Computed values

When ordered YTa$_{0.5}$Nb$_{0.5}$O$_4$ in P1 ((1,1) superlattice) is calculated with PW91, the hole effective mass (harmonic mean over directions) is 1.905 mₑ.

When a sheet of ScSbTe3 (two layers, turned 180°, Te over Te) is calculated with PBE+D3(BJ) (remark: doubtful), the IP is 3.52 eV.

We ran DFT-LDA on PtRh in P4/mmm ((1,1) superlattice) and found that its electronic DOS in a window of about ±0.4 eV centered on the Fermi energy is 1.540 states/eV per atom, its free-carrier plasma energy averaged over all directions is 8.828 eV, its bare in-plane plasma frequency ω$_p$,ab is 8.690 eV, its c-axis Drude plasma frequency is 9.098 eV, its ⟨ρλ⟩ (orientational average) is 3.313 10⁻¹⁶ Ω m² and its (ρλ)_ab is 3.385 10⁻¹⁶ Ω m².

When AgPb in P4/mmm ((3,3) superlattice) is calculated with EAM (force field), the average volume per atom is 23.7 A^3/atom.

We ran DFT (PBEsol) on ordered LiAlPI$_{0.5}$Br$_{0.5}$ in P3m1 ((2,2) superlattice) and found that its average volume per atom is 25.0 A^3/atom.

When a sheet of MoTe2 (two layers, parallel, Te over a hollow) is calculated with rev-vdW-DF2, the adhesion energy between the two layers is 0.336 J m⁻².

When HfSTe in P3m1 is calculated with PBE+D3(BJ), the electronic DOS in a window of about ±0.4 eV centered on the Fermi energy is 0.222 states/eV per atom.

When AsI$_2$SSbSe in Pm ((1,1) superlattice) is calculated with PBE+D3(BJ), the electron effective mass m* is 0.28 mₑ.

We ran DFT (PBE) on ordered MnNiSe$_{0.5}$S$_{0.5}$Te in P3m1 ((2,2) superlattice) (remark: doubtful) and found that its electronic DOS in a window of about ±0.4 eV centered on the Fermi energy is 0.537 states/eV per atom, its spin polarization around the Fermi energy is 23.02 % and its largest on-site spin moment is 3.747 μ_B.

When C$_2$NbSi in P6$_3$mc is calculated with PET-OMat-S (machine-learned potential), the K$_0$ is 186 GPa.

We ran MACE-MPA-0 (machine-learned potential) on BiScO3 in P63/mmc and found that its average volume per atom is 14.9 A^3/atom. In experiments on BiScO3 (C2), the volume is 13.73 Å³/atom (diffraction).

We ran DFT (PBEsol) on Au$_2$PdPt in P$\bar{6}$m2 ((4,4) superlattice) and found that its electronic DOS in a window of about ±0.4 eV centered on the Fermi energy is 0.650 states/eV per atom.